DFT results

At the r²SCAN level, a free-standing 2D crystal of GeBi2SeTe3 (remark: doubtful) shows an electron affinity of 5.04 eV. According to PBE, rock-salt LaSb (Fm-3m) (+1% biaxial strain in the (001) plane) (remark: without LO-TO splitting) has a highest optical phonon frequency at Γ of 121 cm⁻¹. At the PBEsol level, paraelectric cesium dihydrogen phosphate (-1.5% strain applied along the [001] axis) shows a mean atomic volume of 14.4 Å3/atom. When unstrained CsH2PO4 (P21/m) is measured, the volume is 14.67 Å³/atom (diffraction). At the PBE0@PBE level, Ba2YTaF12 (C222) shows a calculated energy band gap of 8.13 eV. At the PBE level, a free-standing 2D crystal of Ga2SeTe2 (at the lattice parameters of Sb2SeTe2) shows a minimum optical phonon frequency ω_min at the Γ point (imaginary modes negative) of -99.88 cm⁻¹. According to rigid-ion Morse (force field), BaSrZr2O6 (Cmmm) has an energy difference ΔE with respect to the Fm-3m phase of -1.47 meV/atom. At the r²SCAN+rVV10 level, MoSSe (P-6m2) (+6.75% shear deformation between [11-20] and [1-100]) (remark: without LO-TO splitting) shows a highest optical phonon frequency at Γ of 459 cm⁻¹. When MoSSe (Janus 2H-type monolayer, P3m1) is measured, the highest zone-centre phonon is 444 cm⁻¹ (monolayer, 10 K, Raman). According to MACE-MPA-0+D3(BJ) (machine-learned potential), Zn2NBr (Pnma) ((100) in-plane biaxial strain of -1.2%) has a mean atomic volume of 17.8 Å3/atom.